First-principles data

[DFT (PBEsol)] monoclinic HfTi2C3 in C2/m, uniaxial [100] strain of -1% (remark: doubtful: the k-mesh, or the interpolation on it, may be too coarse): electronic DOS in a window of about ±0.4 eV centered on the Fermi energy = 0.161 states/eV per atom
[DFT (PBE)] Ni, under +0.75% shear between [110] and [001]: mean distance to the closest neighbouring atom = 2.480 angstrom, shortest bond length from Ni to its first coordination sphere = 2.480 angstrom, maximum first-shell bond length around nickel = 2.493 angstrom
[r2SCAN meta-GGA] trigonal Ga2NAs in P3m1: heat of formation = -0.20 eV/atom
[DFT (PBE)] bcc Cs: atomic volume = 116.6 Å3/atom; vs experiment: volume 110.45 Å³/atom (5 K, diffraction)
[DFT (PBEsol)] FeCo2Pd in Pmmm: mass per unit volume = 9.833 g/cm^3, mean distance to the closest neighbouring atom = 2.454 angstrom, lattice constant a = 2.603 angstrom, b = 3.476 angstrom, c-axis lattice parameter = 5.230 angstrom, average of the 12 shortest interatomic distances from the Pd site = 2.602 angstrom
[DFT (PBEsol)] hexagonal CdTe: Voigt–Reuss–Hill shear modulus = 13.80 GPa, Young's modulus E in the Hill approximation = 37.31 GPa, elastic constant C11 = 61.13 GPa, elastic constant C12 = 35.08 GPa, elastic constant C13 = 28.22 GPa; vs experiment: CdTe (F-43m): shear modulus 14.2 GPa, Young's modulus 38.4 GPa
[r2SCAN meta-GGA] trigonal SiGe in P3m1, (11-20)-plane biaxial strain: -1.5%: theoretical band-gap energy = 0.39 eV; vs experiment: Si0.5Ge0.5 (alloy, amorphous): optical gap 1.45 eV (film, hydrogenated a-Si,Ge:H, about 50 at.% Ge, glow discharge, Tauc plot)
[optB88-vdW] ScTaCl8 in P2, +2% biaxial strain in the (001) plane, other dimensions held: strain energy per atom = 2.777 meV/atom, mean biaxial stress (tension positive) = 0.787 GPa
[Tersoff (force field)] orthorhombic SiO2 in Ima2: atomic volume = 18.8 Å3/atom; vs experiment: SiO2 (P3121): volume 12.56 Å³/atom (diffraction)
[DFT-LDA] HfZr2VN4 in Pmm2, no spin (remark: doubtful: it includes the strain energy of another functional's geometry): energy relative to the ferromagnetically initialized configuration = -44.85 meV per V atom
[MACE-MPA-0 (machine-learned potential)] cubic LiCaSnNbO6 in F-43m: softest optical mode frequency at q = 0 (negative if unstable) = -249.5 cm^-1
[HSE06@PBE] orthorhombic NbW2ReS8 in Pmm2, uniaxial [001] strain of -0.8%: theoretical smallest direct gap = 1.726 eV